Calculated properties

| crystal | space group | case | theory | remark | result | lab value |
|---|---|---|---|---|---|---|
| PbSnHf | C2/m, no. 12 | superlattice with a 2 + 2 repeat | LAK | doubtful: it includes the strain energy of another functional's geometry | formation energy per atom 0.17 eV atom⁻¹ | - |
| Y₃PSb₂ | I4/mmm, no. 139 | - | MS1 | doubtful: it includes the strain energy of another functional's geometry | formation energy per atom -1.35 eV atom⁻¹ | - |
| InAu₃Cu₃Ag | P6̄m2, no. 187 | superlattice with a 1 + 1 repeat | r2SCAN+D3(BJ) | doubtful: the k-mesh, or the interpolation on it, may be too coarse | density of electronic states g(E) within roughly 0.4 eV on either side of the Fermi level 0.249 states/eV per atom | - |
| IrCoNb₂Si₂ | P4̄m2, no. 115 | superlattice with a 2 + 2 repeat | PET-OMat-S (machine-learned potential) | - | volume per atom 16.3 A^3/atom | - |
| CVMo | P3̄m1, no. 164 | superlattice with a 4 + 4 repeat | r2SCAN meta-GGA | - | volume per atom 11.7 A^3/atom | - |
| YTaO4 | Cmc21 | - | HSE06 hybrid DFT | - | theoretical band gap Eg 5.13 eV | YTaO4 (phase not stated): optical gap = 5.0 eV (luminescence excitation spectrum) |
| B8 aluminium arsenide | - | - | HSE06 hybrid DFT | - | volume per atom 18.0 A^3/atom | AlAs (F-43m): volume = 22.67 Å³/atom (diffraction) |
| Ga2TeSe | - | sheet, two layers, turned 180°, Se over a hollow | HSEsol | - | theoretical Eg^dir 1.710 eV | - |
| NiB | Cmcm | - | SCAN | - | density of electronic states g(E) within roughly 0.4 eV on either side of the Fermi level 0.292 states/eV per atom | - |
| ordered ZnSe₀.₅S₀.₅ | P4̄m2, no. 115 | superlattice with a 4 + 4 repeat | HSE06 hybrid DFT | - | volume per atom 21.5 A^3/atom | - |
| Al₂InNAsP | Pc, no. 7 | superlattice with a 2 + 2 repeat | HSE06 hybrid DFT | - | theoretical band gap Eg 0.36 eV | - |
| orthorhombic mercury monoxide | - | - | HSE06+D3(BJ) | - | median energy of optical transitions 6.922 eV | - |